With r2SCAN+D3, we obtain for trirutile CoSb2O6 a volume per atom of 11 A^3/atom. Experiment gives CoSb2O6 (P42/mnm) a volume of 11.14 Å³/atom (diffraction).
Calculations on C1b MnPtSn with HSE06+D3 (remark: D3 may have made this false) yield a volume per atom of 20 A^3/atom. Measurements on MnPtSn (F-43m) find a volume of 20.47 Å³/atom (diffraction).
With revPBE, we obtain for Cs3As (P63cm) a volume per atom of 55 A^3/atom. When Cs3As (P63cm) is measured, the volume is 46.77 Å³/atom (293 K, diffraction).
With SCAN, we obtain for triclinic NbBr5 (P-1) a volume per atom of 32 A^3/atom. In the lab, it shows a volume of 30.28 Å³/atom (215 K, diffraction).
With optB88-vdW, we obtain for MnSn2 (I4/mcm) a volume per atom of 20 A^3/atom. Experimentally, MnSn2 (I4/mcm) has a volume of 19.94 Å³/atom (157 K, diffraction).
Calculations on orthorhombic Fe4O5 (Cmcm) with vdW-DF3-opt2 yield a volume per atom of 10 A^3/atom. Experimentally, it has a volume of 9.94 Å³/atom (diffraction).
Calculations on cubic YbAs (Fm-3m) with optB86b-vdW yield a volume per atom of 24 A^3/atom. In experiments on it, the volume is 23.12 Å³/atom (diffraction).
With r2SCAN0, we obtain for monoclinic LaVI5O16 (P2_1/c) a volume per atom of 15 A^3/atom. When it is measured, the volume is 15.52 Å³/atom (293 K, diffraction).
With r2SCANh, we obtain for zincblende MgS a volume per atom of 23 A^3/atom. In the lab, MgS (Fm-3m) shows a volume of 17.61 Å³/atom (diffraction).
With DFT-PBE, we obtain for Rb4Ge(P2S6)2 (C2/c) a volume per atom of 31 A^3/atom. In the lab, Rb4Ge(P2S6)2 (C2/c) shows a volume of 27.35 Å³/atom (293 K, diffraction).
Calculations on orthorhombic InBr (Cmcm) with r2SCAN0 yield a volume per atom of 33 A^3/atom. Experiment gives InBr (Cmcm) a volume of 32.67 Å³/atom (diffraction).
Calculations on chalcopyrite MgSiP2 with vdW-DF2 yield a volume per atom of 22 A^3/atom. When it is measured, the volume is 20.65 Å³/atom (diffraction).
With rev-vdW-DF2, we obtain for 1T-NiTe2 (P-3m1) a volume per atom of 23 A^3/atom. As measured, NiTe2 (P-3m1) has a volume of 22.94 Å³/atom (diffraction).
Calculations on orthorhombic La3Ni (Pnma) with rev-vdW-DF2 yield a volume per atom of 29 A^3/atom.
With rVV10, we obtain for L12 ZrRh3 a volume per atom of 16 A^3/atom. As measured, it has a volume of 14.68 Å³/atom (diffraction).
With vdW-DF-cx, we obtain for MnAl2O4 spinel (Fd-3m) a volume per atom of 10 A^3/atom.
With HSEsol, we obtain for Cs2MgGe3Se8 (P212121) a volume per atom of 31 A^3/atom. In experiments on it, the volume is 30.95 Å³/atom (293 K, diffraction).
With revPBE+D3, we obtain for Mo a volume per atom of 15 A^3/atom. As measured, it has a volume of 15.59 Å³/atom (diffraction).
Calculations on 1T-VSe2 (P-3m1) with PBE+D3 yield a volume per atom of 19 A^3/atom.
Calculations on Pb3Bi(PO4)3 (Cc) with revPBE+D3 (remark: it relaxed far from the starting structure) yield a volume per atom of 15 A^3/atom.
Calculations on hexagonal Bi3(TeO6)(BO3) (P6_3) with HSEsol yield a volume per atom of 14 A^3/atom. Experimentally, it has a volume of 13.97 Å³/atom (293 K, diffraction).
Calculations on B2 RuGa with vdW-DF-cx yield a volume per atom of 13 A^3/atom. Measurements on it find a volume of 13.64 Å³/atom (diffraction).
With r2SCAN+D4, we obtain for calcite-type FeCO3 a volume per atom of 10 A^3/atom. In the lab, it shows a volume of 9.77 Å³/atom (diffraction).
Calculations on defect chalcopyrite CdGa2S4 (I-4) with hybrid DFT (HSE06) yield a volume per atom of 23 A^3/atom. When it is measured, the volume is 22.37 Å³/atom (diffraction).
With HSE06+D3, we obtain for filled skutterudite LaRu4Sb12 a volume per atom of 22 A^3/atom.
Calculations on rock-salt TiC (Fm-3m) with DFT (LDA) yield a volume per atom of 10 A^3/atom. Measurements on it find a volume of 10.13 Å³/atom (diffraction).
Calculations on rock-salt VN (Fm-3m) with hybrid DFT (HSE06) yield a volume per atom of 9 A^3/atom. When it is measured, the volume is 8.82 Å³/atom (293 K, diffraction).
With r2SCAN+D3, we obtain for Cs2SnI6 (Fm-3m) a volume per atom of 44 A^3/atom. Measurements on it find a volume of 43.67 Å³/atom (293 K, diffraction).
Calculations on cubic Y3Fe5O12 (Ia-3d) with r2SCAN+D4 yield a volume per atom of 12 A^3/atom. When it is measured, the volume is 11.85 Å³/atom (diffraction).
Calculations on monoclinic RbBiGeS4 (P2_1/c) with revPBE+D3 yield a volume per atom of 26 A^3/atom. In experiments on it, the volume is 27.41 Å³/atom (153 K, diffraction).
With OFR2, we obtain for cubic HoPt3 (Pm-3m) a volume per atom of 17 A^3/atom. In the lab, HoPt3 (Pm-3m) shows a volume of 16.78 Å³/atom (diffraction).
Calculations on matlockite-type PbBrF with DFT-PBE yield a volume per atom of 25 A^3/atom. As measured, it has a volume of 22.10 Å³/atom (diffraction).